Computed values

DFT-PBEsol predicts that NbMoAl₄ (space group F222) (at 5 GPa) has a computed bandgap of 0.00 eV.

DFT (LDA) gives YScAl2O6 (space group P-3m1) (+1.2% biaxial strain in the (10-10) plane) a computed bandgap of 3.79 eV.

DFT-PBE predicts that Ti₃MoAl₈ (space group Imm2) (+3% biaxial strain in the (001) plane, other dimensions held) has a computed bandgap of 0.00 eV.

DFT-PBEsol gives Ti2Pt2GeSi (space group P-4m2) (+0.75% biaxial strain in the (001) plane) a computed bandgap of 0.82 eV.

DFT-PBEsol predicts that a free-standing 2D crystal of KBiCl₄ (on the lattice of AgBiCl4) has a computed bandgap of 2.84 eV.

GW (G0W0@LDA) gives BaTiO₃ (space group Amm2) a computed bandgap of 3.80 eV. Measurements on BaTiO3 (perovskite, P4mm) find a band gap of 3.3 eV (approximate).

LDA (VWN) predicts that ordered ZrTa₀.₅Nb₀.₅N₂ (space group Pmm2) (+2% biaxial strain in the (001) plane) has a computed bandgap of 0.00 eV.

DFT-PBEsol gives ordered CdS₀.₄Se₀.₄Te₀.₂ (space group I-4m2) (-0.75% biaxial strain in the (100) plane) a computed bandgap of 0.40 eV.

DFT-PBEsol gives Sr₂CaZr₃O₉ (space group P4/mmm) (at 4.5 GPa) a computed bandgap of 3.33 eV.

rev-vdW-DF2 gives ordered Sn₀.₅Ge₀.₅S (space group Pmc2₁) a computed bandgap of 0.92 eV.

r²SCAN+D4 predicts that a free-standing 2D crystal of AlIn₄GaS₆ (on the lattice of AlIn4GaSe6) has a computed bandgap of 1.45 eV.

TPSS predicts that MoSSe (space group P6₃mc) has a computed bandgap of 0.66 eV. In experiments on MoSSe (P3m1), the optical gap is 1.68 eV (film, 1 layer, photoluminescence).

TASK predicts that wurtzite BAs (space group P63mc) (+2% biaxial strain in the (0001) plane, other dimensions held) has a computed bandgap of 1.52 eV. As measured, unstrained BAs (F-43m) has a band gap of 1.8 eV (approximate value).

DFT-PBE predicts that LaTa3O9 (space group C2/m) (+1.6% uniaxial strain along [001]) has a computed bandgap of 2.33 eV. Experiment gives unstrained LaTa3O9 (perovskite) a band gap of 3.87 eV.

DFT-PBE predicts that FeCo₂Ni (space group P3m1) (on the lattice of IrCo2Ni) has a computed bandgap of 0.00 eV.

HSE06@PBE predicts that cotunnite-type SrH₂ has a computed bandgap of 4.11 eV.

BLYP predicts that ordered Si₀.₅Ge₂.₅N₄ (space group Pm) (-1.5% biaxial strain in the (001) plane) has a computed bandgap of 2.73 eV.

DFT-PBEsol gives CdMnSSe (space group R3m) (+2% biaxial strain in the (0001) plane) a computed bandgap of 0.00 eV.

PBE0@PBE gives AgHgAsTe₃ (space group Cc) a computed bandgap of 2.02 eV.

HSE06@PBE gives alpha-cristobalite SiO₂ (space group P4₁2₁2) (+1% uniaxial strain along [001]) a computed bandgap of 7.40 eV. In experiments on unstrained SiO2 (α-quartz, P3121), the band gap is 8.9 eV.

DFT (LDA) predicts that ScGe₂SbTe₅ (space group P3m1) (at 0.5 GPa) has a computed bandgap of 0.39 eV.

DFT-PBEsol gives Y₂Ni₂SiTe (space group R3m) (on the lattice of Y2Pt2SiTe) a computed bandgap of 0.29 eV.

DFT (r2SCAN) predicts that In₅AlP₆ (space group Cm) has a computed bandgap of 1.39 eV.

DFT-PBE gives CsCl-type CoAl (+4.5% uniaxial strain along [111]) a computed bandgap of 0.00 eV. In the lab, unstrained CoAl (Pm-3m) shows a band gap of 0 eV (metallic, no gap).